Calculated properties

| compound | space group | case | method | remark | result | measured |
|---|---|---|---|---|---|---|
| IrPS3Se | #2 | point defect Sb_Se, 1 in every 6 substituted | HSE06+D3(BJ) | - | substitution energy 1.57 eV | - |
| Al3B5N5P3 | #8 | neutral point defect V_Al (site 3 of 3), 32 atoms per supercell | r2SCAN-L | - | largest spin moment on one atom 0.153 μB | - |
| CaAuBiSe3 | P21/m | - | PET-OMAD-S (machine-learned potential) | - | volume 24.6 Å³ per atom | - |
| Mg4PdBi | - | thin (001)-oriented layer, about 10 Å thick, orientation given in the ordered crystal's axes, with indium in place of the outermost magnesium | GGA-PBEsol | - | work function 3.86 eV | - |
| WTi3C4 | #139 | (100) slab, 10.7 Å thick | r2SCAN+SOC | doubtful: it includes the strain energy of another functional's geometry | surface energy 1.60 J/m² | - |
| KB2SbO6 | R-3 | Ti substituting for Sb, 1 in 4 | r²SCAN | doubtful: two programs disagree under PBEsol | substitution energy -2.79 eV | - |
| CaSnHgO2Cl2 | Cm | - | MACE-MPA-0 (machine-learned potential) | - | volume 21.0 Å³ per atom | - |
| hafnium trisulfide (HfS3) | #11 | point defect La_Hf, 1 in every 8 substituted | rVV10 | - | calculated widest gap near the Fermi level 1.150 eV; calculated gap between filled and empty levels 0.000 eV | undoped HfS3 (P21/m): band gap 1.95 eV |
| CsCdBiBr6 | P312 | (11-20) surface, 14.5 Å film | GGA-PBEsol | - | electron affinity 3.74 eV | - |
| La2Ga2Sn | P4/mbm | neutral Ga vacancy, 30-atom cell | GGA-PBEsol | - | density of states within about 0.4 eV of the Fermi level 0.666 states/eV per atom | - |
| Pd8CuGe2 | #71 | - | PET-OMat-S (machine-learned potential) | - | lowest optical phonon at the zone centre (negative if imaginary) 77.53 cm⁻¹ | - |
| PtAg2Cu3 | #47 | point defect Zn_Ag, 1 in every 12 substituted | HSE06 | - | substitution energy -1.05 eV | - |
| WPt2Cu | P4/mmm | (110) surface, 5.9 Å film | GGA-PBEsol | - | work function 5.06 eV | - |
| clinopyroxene magnesium metagermanate | - | point defect Au_Mg (site 2 of 2), dopant: Au, 25% | BLYP | - | net spin moment of the cell 1 μB; largest spin moment on one atom 0.507 μB | - |
| PtCuAl | #164 | (11-20) slab, 8.5 Å thick | vdW-DF2 | - | density of states within about 0.2 eV of the Fermi level 0.358 states/eV per atom | - |
| RuAl2 | Fddd | (100) surface, 5.9 Å film | SCAN | - | work function 4.51 eV | - |